Simulation summary

At the vdW-DF-cx level, AlBrI2 (P-1) shows a computed smallest direct gap of 3.257 eV.
At the r2SCAN meta-GGA level, Mg3Zn3Se5Te (P3m1) (fixed Cd3Zn3Se5Te cell) shows a computed smallest direct gap of 1.245 eV.
According to DSH, Lu3Cu3SeS5 (P31m) (+4.5% shear, axes [1-100] and [11-20]) has a computed smallest direct gap of 3.358 eV.
According to HSE12, lithium gallium diselenide (I-42d) (fixed LiAlSe2 cell) has a computed smallest direct gap of 3.548 eV. Experiment gives unstrained LiGaSe2 (I-42d) a band gap of 3.3 eV (powder, diffuse reflectance).